First-principles data

[MEAM (force field)] MgAl4 [C2/m] (remark: without LO-TO splitting): top zone-centre optical mode = 290 cm-1
[PBEsol] CoAl2 [I4/mmm] (remark: without LO-TO splitting): top zone-centre optical mode = 466 cm-1
[PBE] K4BePAs [R3m] (remark: without LO-TO splitting): top zone-centre optical mode = 810 cm-1
[PET-OMAD-S (machine-learned potential)] Hf3CN2 [C2/m] (remark: without LO-TO splitting): top zone-centre optical mode = 639 cm-1
[PBEsol] ordered In0.5Ga0.5Bi [P3m1] (remark: without LO-TO splitting): top zone-centre optical mode = 176 cm-1
[PET-MAD-S 1.6 (machine-learned potential)] TaNb5P6 [Imm2] (remark: without LO-TO splitting): top zone-centre optical mode = 383 cm-1
[PBEsol] Cd5SeTe4 [R3m] (remark: without LO-TO splitting): top zone-centre optical mode = 183 cm-1
[EAM (force field)] Fe2CoCu [Pmmm] (remark: without LO-TO splitting): top zone-centre optical mode = 284 cm-1
[PET-OMAD-S+D3(BJ) (machine-learned potential)] InGaSeTe [R3m] (remark: without LO-TO splitting): top zone-centre optical mode = 257 cm-1
[SevenNet-l3i5 (machine-learned potential)] BeGeAs2 [R3m] (remark: without LO-TO splitting): top zone-centre optical mode = 517 cm-1
[PBE] TiMoFe2 [P4/mmm] (remark: without LO-TO splitting): top zone-centre optical mode = 285 cm-1
[PET-OMat-S (machine-learned potential)] ordered TaAs0.5P0.5 [Imm2] (remark: without LO-TO splitting): top zone-centre optical mode = 377 cm-1
[PBE] TiIrO4 [Cmmm] (remark: without LO-TO splitting): top zone-centre optical mode = 755 cm-1
[PBE] InAlSbBi [R3m] (remark: without LO-TO splitting): top zone-centre optical mode = 291 cm-1
[PBEsol] ordered Mg0.25Cd0.25Zn0.5O [Cm] (remark: without LO-TO splitting): top zone-centre optical mode = 555 cm-1
[PET-OMat-S (machine-learned potential)] ordered PtS0.5Se0.5Te [P3m1] (remark: without LO-TO splitting): top zone-centre optical mode = 260 cm-1
[MACE-MPA-0 (machine-learned potential)] TaSiC2 [R3m] (remark: without LO-TO splitting): top zone-centre optical mode = 645 cm-1
[PET-MAD-S 1.6 (machine-learned potential)] TaRu2Al [P4/mmm] (remark: without LO-TO splitting): top zone-centre optical mode = 353 cm-1
[MACE-MPA-0 (machine-learned potential)] RuIr6 [C2/m] (remark: without LO-TO splitting): top zone-centre optical mode = 182 cm-1
[LDA] ordered Cd0.5Hg0.5S0.5Se0.5 [P3m1] (remark: without LO-TO splitting): top zone-centre optical mode = 261 cm-1
[MACE-MPA-0 (machine-learned potential)] CrFeAs [P4/nmm] (remark: without LO-TO splitting): top zone-centre optical mode = 234 cm-1 [experiment: CrFeAs (P-62m): highest zone-centre phonon = 318 cm⁻¹ (295 K, polarised infrared reflectance)]
[PET-OMat-S (machine-learned potential)] Ga2AlNP2 [Imm2] (remark: without LO-TO splitting): top zone-centre optical mode = 491 cm-1
[PET-OMAD-S (machine-learned potential)] GaAlAsBi [R3m] (remark: without LO-TO splitting): top zone-centre optical mode = 336 cm-1
[PBE] SnSi2C3 [Imm2] (remark: without LO-TO splitting): top zone-centre optical mode = 809 cm-1